According to r2SCAN, substitutional Hg on the Au site in YRhAuAg in Pmmm (1 in 8) has an a-axis length of 4.031 angstrom, a b-axis length of 4.112 angstrom, a lattice constant c of 4.414 angstrom, a mean dopant-site bond length (CN = 12) of 2.986 angstrom and a ΔV_atom/V_atom of 0.798 %. According to r2SCAN, Ga substituting for Si (site 1 of 6) in PtSi3As2 in P1 (1 in 18) has an a-axis length of 5.025 angstrom, a b-axis length of 5.699 angstrom, a lattice constant c of 8.276 angstrom, a mean dopant-site bond length (CN = 4) of 2.434 angstrom and a ΔV_atom/V_atom of 0.459 %. According to r2SCAN, Zn₂STe in R3m has an a-axis length of 4.074 angstrom and a lattice constant c of 19.98 angstrom. According to r2SCAN, Sr₂FeO₃ in Immm has an a-axis length of 3.551 angstrom, a b-axis length of 3.919 angstrom and a lattice constant c of 12.90 angstrom. According to r2SCAN, La₂PtAl in R3m has an a-axis length of 4.575 angstrom and a lattice constant c of 16.87 angstrom. At the PBEsol level, substitutional vanadium on the Mn site (4-fold site) in Mn₂PdNiSb₂ in R3m (under +2% of biaxial strain in the (0001) plane ({111} on the underlying cubic axes), 25% V) shows an a-axis length of 4.294 angstrom, a lattice constant c of 20.43 angstrom, a mean dopant-site bond length (CN = 4) of 2.581 angstrom and a ΔV_atom/V_atom of 0.028 %. According to r2SCAN, Se substituting for S (site 3 of 3) in La3TiAlS7 in P63 (1 in 14) has an a-axis length of 10.15 angstrom, a lattice constant c of 6.329 angstrom, a d_avg (doped site to nearest atom) of 2.387 angstrom and a ΔV_atom/V_atom of 0.658 %. According to HSE06, substitutional Sn on the Y site in YAlO₃ perovskite (1 in 8) has an a-axis length of 5.327 angstrom, a b-axis length of 7.376 angstrom, a lattice constant c of 5.168 angstrom, a mean dopant-site bond length (CN = 8) of 2.434 angstrom and a ΔV_atom/V_atom of 0.234 %. At the r2SCAN level, substitutional Hf on the In site (site 1 of 5) in In₅AlAs₂Sb₄ in Pm (1 in 10) shows an a-axis length of 7.805 angstrom, a b-axis length of 4.492 angstrom, a lattice constant c of 10.96 angstrom, a mean dopant-site bond length (CN = 4) of 2.754 angstrom and a ΔV_atom/V_atom of 0.461 %. At the r2SCAN+D3(BJ) level, substitutional Br on the Se site (site 5 of 5) in Hf₂TiSSe₅ in Cm (1 in 15) shows an a-axis length of 13.84 angstrom, a b-axis length of 3.672 angstrom, a lattice constant c of 8.819 angstrom, a mean dopant-site bond length (CN = 3) of 2.776 angstrom and a ΔV_atom/V_atom of 0.648 %. At the r2SCAN level, Hg substituting for Ga (next to 4 As) in Ga3Al3P4As2 in P-4m2 (1 in 12) shows an a-axis length of 3.913 angstrom, a lattice constant c of 16.74 angstrom, a mean dopant-site bond length (CN = 4) of 2.592 angstrom and a ΔV_atom/V_atom of 0.830 %. According to r2SCAN, Cu₂GeSeTe₂ in Cm has an a-axis length of 7.107 angstrom, a b-axis length of 12.41 angstrom, a lattice constant c of 4.241 angstrom, a density of 5.904 g/cm^3, an average distance from each atom to its closest neighbor of 2.474 angstrom and an average bond length from Se to its 4 closest atoms of 2.473 angstrom. At the PBEsol level, FeCo₂B in Pnma shows an a-axis length of 5.178 angstrom, a b-axis length of 6.511 angstrom, a lattice constant c of 4.351 angstrom, a density of 8.356 g/cm^3, an average distance from each atom to its closest neighbor of 2.031 angstrom and a minimum nearest-neighbour distance of 2.016 angstrom. At the r2SCAN level, Sc6WO12 in R-3 shows an a-axis length of 9.269 angstrom and a lattice constant c of 8.753 angstrom. Measurements on it find a = 9.326, c = 8.826 Å (diffraction). At the r2SCAN level, substitutional K on the Sr site in SrSnO₃ in Imma (1 in 6) shows an a-axis length of 5.733 angstrom, a b-axis length of 8.090 angstrom, a lattice constant c of 5.778 angstrom, a mean dopant-site bond length (CN = 5) of 2.785 angstrom and a ΔV_atom/V_atom of 0.496 %. According to r2SCAN+D3(BJ), substitutional Bi on the Sn site in SnPt₄Se₁₀ in P-3m1 (1 in 4) has an a-axis length of 3.761 angstrom, a lattice constant c of 26.80 angstrom, a mean dopant-site bond length (CN = 6) of 2.819 angstrom and a ΔV_atom/V_atom of -0.662 %. At the r2SCAN level, Ti₅Si₄ in P4₁2₁2 shows an a-axis length of 6.686 angstrom and a lattice constant c of 12.15 angstrom. Measurements on it find a = 6.713, c = 12.19 Å (tetragonal, Zr5Si4 type). According to r2SCAN, substitutional Bi on the Nb site (site 2 of 3) in TaNb₃N₄ in Amm2 (1 in 9) has an a-axis length of 2.971 angstrom, a b-axis length of 5.870 angstrom, a lattice constant c of 10.27 angstrom, a mean dopant-site bond length (CN = 6) of 2.444 angstrom and a ΔV_atom/V_atom of 3.300 %. According to r2SCAN, substitutional Sb on the P site (next to 3 Mo and 3 Ta) in TaNbMo₄P₆ in P-6m2 (1 in 18) has an a-axis length of 3.278 angstrom, a lattice constant c of 19.55 angstrom, a mean dopant-site bond length (CN = 6) of 2.665 angstrom and a ΔV_atom/V_atom of 1.882 %. According to r2SCAN, substitutional F on the N site (site 4 of 4) in Mo₇CrN₈ in P3m1 (4.17% F) has an a-axis length of 5.701 angstrom, a lattice constant c of 5.624 angstrom, a mean dopant-site bond length (CN = 6) of 2.319 angstrom and a ΔV_atom/V_atom of 0.671 %. According to r2SCAN, Rb2AgCrCl6 in P1 has an a-axis length of 7.128 angstrom, a b-axis length of 7.141 angstrom and a lattice constant c of 17.49 angstrom. At the r2SCAN level, substitutional Ir on the Li site in ilmenite-type LiNbO₃ in R-3 (1 in 8) shows an a-axis length of 5.203 angstrom, a lattice constant c of 14.18 angstrom, a mean dopant-site bond length (CN = 6) of 2.113 angstrom and a ΔV_atom/V_atom of 0.045 %. At the r2SCAN level, substitutional Au on the Ta site (site 1 of 3) in Ta₅Si₃ in Fmmm (1 in 20) shows an a-axis length of 9.195 angstrom, a b-axis length of 9.200 angstrom, a lattice constant c of 11.93 angstrom, a mean dopant-site bond length (CN = 4) of 2.529 angstrom and a ΔV_atom/V_atom of -0.095 %. At the PBEsol level, MgPb₅S₂Se₄ in P-1 shows an a-axis length of 4.190 angstrom, a b-axis length of 8.419 angstrom and a lattice constant c of 9.450 angstrom.